DFT results

1. FePd [R-3m]: GGA-PBE average DOS within approximately ±0.4 eV of the Fermi level 0.968 states/eV per atom, spin polarisation in the vicinity of the Fermi level -64.69 %, largest on-site spin moment 2.956 μ_B [expt.: FePd (P4/mmm): ordered moment = 3.01 μB (for Fe, extrapolated from room temperature to 0 K, by neutron diffraction)]
2. MgGeFe<sub>4</sub>O<sub>8</sub> [F-43m]: WC average DOS within approximately ±0.4 eV of the Fermi level 0.419 states/eV per atom, spin polarisation in the vicinity of the Fermi level -85.28 %, largest on-site spin moment 3.830 μ_B
3. Ba<sub>2</sub>SrSi<sub>6</sub> [P-1]: GGA-PBE average DOS within approximately ±0.4 eV of the Fermi level 0.235 states/eV per atom
4. NbPtSSe<sub>3</sub> [P3m1]: rev-vdW-DF2 average DOS within approximately ±0.4 eV of the Fermi level 0.421 states/eV per atom
5. TiTaMo2Si8 [C222], neutral H interstitial, 24-atom cell: WC average DOS within approximately ±0.4 eV of the Fermi level 0.363 states/eV per atom
6. Ni4GeSi3 [R3]: GGA-PBEsol average DOS within approximately ±0.4 eV of the Fermi level 0.389 states/eV per atom
7. Zn<sub>4</sub>Se<sub>3</sub>S [Pm-3m]: GGA-PBEsol average DOS within approximately ±0.4 eV of the Fermi level 0.318 states/eV per atom, highest Γ-point phonon frequency of the simulation cell 191.8 cm^-1
8. CuZnO<sub>2</sub> [Pmma], neutral Zn vacancy defect (v<sub>Zn</sub>), 32-site supercell: GGA-PBEsol average DOS within approximately ±0.4 eV of the Fermi level 0.345 states/eV per atom
9. NbW<sub>2</sub>Mo<sub>2</sub> [I4mm], Pb-on-Mo substitution (Pb<sub>Mo</sub>) (next to 4 Nb and 4 W), with 25% lead: WC average DOS within approximately ±0.4 eV of the Fermi level 0.759 states/eV per atom
10. TaMoC<sub>2</sub> [P-6m2], Nb-on-Ta substitution (Nb<sub>Ta</sub>), with 11.1% niobium: GGA-PBEsol average DOS within approximately ±0.4 eV of the Fermi level 0.512 states/eV per atom
11. TaNbC<sub>2</sub> [R-3m]: WC average DOS within approximately ±0.4 eV of the Fermi level 0.345 states/eV per atom
12. Ga<sub>4</sub>Al<sub>3</sub>BN<sub>4</sub>As<sub>4</sub> [P3m1]: GGA-PBE average DOS within approximately ±0.4 eV of the Fermi level 0.120 states/eV per atom